First-principles data

ReCa3N3 (P6_3/m) by r²SCAN → net moment 0.3 μB per atom
tin(IV) selenide (I-42d) by HSE06 → volume 34 Å³ per atom [expt.: SnSe2 (P-3m1): volume = 25.73 Å³/atom (diffraction)]